Computed values

Nb2NiAl3 [P63/mmc], (10-11) facet, terminated by a half layer of Ni over 2 Al / r2SCAN / electron work function 4.4 eV
Heusler MgNi2In, (111) facet, terminated by a half layer of Mg over Ni / r2SCAN / electron work function 3.6 eV
Sc9Mg3O2 [P-3m1], (10-11) facet, terminated by Sc3Mg3 over Sc6O2 / r2SCAN / electron work function 3.2 eV
DyCu4Au [F-43m], (100) surface, ending in 2 Cu over Au / r2SCAN / electron work function 4.2 eV
L21 Ni2MnAl, (100) facet, terminated by 2 Ni over MnAl / r2SCAN / electron work function 4.3 eV
GeS (germanium(II) sulfide) [Pmma], (103) facet, terminated by S over Ge / r2SCAN+rVV10 / electron work function 5.2 eV; vs measured: GeS (Pnma): work function = 5.32 eV (photoemission)
V2CP MAX phase, (10-11) facet, terminated by P over V and C / r2SCAN / electron work function 4.8 eV
ScAgGe [P-62m], (11-21) surface, ending in AgGe over Sc / r2SCAN / electron work function 4.1 eV
monoclinic nickel diphosphide, (001) facet, terminated by P over Ni / r2SCAN / electron work function 5.2 eV
Ca2MgPt2 [Immm], (011) facet, terminated by Ca over Pt / r2SCAN / electron work function 3.0 eV
Ni3Ti-type ZrPt3, (10-11) facet, terminated by 2 Pt over ZrPt3 / r2SCAN / electron work function 5.0 eV
ThRu2 [Fd-3m], (100) surface, ending in 2 Ru over Th / r2SCAN / electron work function 4.0 eV
La2Cu2GeSi [P-6m2], (10-10) facet, terminated by a half layer of La over CuSi / r2SCAN / electron work function 1.8 eV
KU2Se6 [Immm], (001) facet, terminated by a half layer of K over 2 Se / r2SCAN+rVV10 / electron work function 2.2 eV
Sc2SbTe [P4/mmm], (001) facet, terminated by ScSb over ScTe / r2SCAN+rVV10 / electron work function 3.9 eV
Ta4Fe4Si7 [I4/mmm], (101) facet, terminated by a half layer of Fe over TaSi3 / r2SCAN / electron work function 4.4 eV
Ta2Co [I4/mcm], (110) facet, terminated by 2 Ta over Ta / r2SCAN / electron work function 3.9 eV
Ta4CN3 [Pm-3m], (221) surface, ending in Ta2CN over Ta2N2 / r2SCAN / electron work function 4.6 eV
HfZrCN [R3m], (0001) facet, terminated by a half layer of N over Zr / r2SCAN / electron work function 4.8 eV
Ni2ZrSb [P63/mmc], (0001) facet, terminated by a half layer of Ni over Sb / r2SCAN / electron work function 4.5 eV
Sr6TaO8 [Fm-3m], (100) facet, terminated by O over Sr4O2 / r2SCAN / electron work function 2.8 eV
Ho2Cu2In [P4/mbm], (110) facet, terminated by a half layer of In over Ho / r2SCAN / electron work function 3.9 eV
SrZnBi2 [I4/mmm], (001) facet, terminated by a half layer of Bi over Sr / r2SCAN+rVV10 / electron work function 4.5 eV
V3C2 [R-3c], (01-12) surface, ending in V over C / r2SCAN / electron work function 3.8 eV